First-principles data

Task: estimate the r2SCAN+rVV10 result for NaMnCrO<sub>4</sub> [P2<sub>1</sub>/m].
Answer: bulk modulus 94 GPa

Q: What does r2SCANh give for Mg<sub>4</sub>N<sub>2</sub>Se [R-3m]?
A: The calculated minimum direct band gap is 1.84 eV and the volumetric mass density is 3.54 g cm⁻³.

Task: estimate the PBE result for K<sub>2</sub>Ni<sub>3</sub>Se<sub>4</sub> [Fddd].
Answer: cell volume per atom 24.3 A^3/atom

Task: estimate the r²SCAN result for Mn<sub>3</sub>FeN [Pm-3m].
Answer: net magnetic moment μ 0.00 Bohr magnetons per atom

Q: What does r²SCAN give for Bi2CdFeO6 [R3]?
A: The calculated band-gap energy is 0.36 eV.

Q: What does HSE06 give for Na<sub>2</sub>MgGeS<sub>4</sub> [I-4]?
A: The calculated band-gap energy is 3.99 eV.

Task: estimate the PBE result for Mg2Ir5SiB2 [P4/mbm].
Answer: volumetric mass density 13.68 g cm⁻³, ΔE vs. competing phases -107 meV atom⁻¹, energy of cohesion 6.26 eV per atom and N(E<sub>F</sub>) 0.12 per eV per atom

Task: estimate the PBE result for TmAl<sub>2</sub> [Fd-3m].
Answer: formation enthalpy -0.50 eV per atom

Q: What does r2SCAN+U give for YFe(BO3)2 [R32]?
A: The maximum local magnetic moment is 4.06 Bohr magnetons, the magnetisation μ<sub>0M</sub> is 0.00 T and the energy advantage of parallel spin alignment over the best alternative arrangement is -42 meV per magnetic atom.

Q: What does PBE give for GdPt<sub>9</sub> [R-3m]?
A: The maximum local magnetic moment is 6.90 Bohr magnetons, the magnetisation μ<sub>0M</sub> is 0.47 T, the spin polarization ratio at the Fermi energy (absolute value) is 1 % and the energy advantage of parallel spin alignment over the best alternative arrangement is 0.0 meV per magnetic atom.

Task: estimate the r²SCAN result for NaB<sub>2</sub>F<sub>7</sub> [C2].
Answer: volumetric mass density 2.15 g cm⁻³, ΔE vs. competing phases 5 meV atom⁻¹ and energy of cohesion 5.06 eV per atom

Task: estimate the PBE result for SmZn<sub>4</sub> [C2/m] (remark: 4f moments left out).
Answer: net magnetic moment μ 0.00 Bohr magnetons per atom

Experimentally, NaPN2 (I-42d) has a volume of 10.78 Å³/atom (diffraction).
Q: What does r²SCAN give for chalcopyrite NaPN<sub>2</sub> [I-42d]?
A: The cell volume per atom is 10.7 A^3/atom.

Task: estimate the HSE06 result for LiGaH<sub>4</sub> [C222<sub>1</sub>].
Answer: calculated minimum direct band gap 6.61 eV

Task: estimate the HSE06 result for Cd<sub>3</sub>PCl<sub>3</sub> [Pm-3m].
Answer: calculated minimum direct band gap 1.76 eV

Task: estimate the r²SCAN result for Cs3Co2O5 [C2/m].
Answer: formation enthalpy -1.44 eV per atom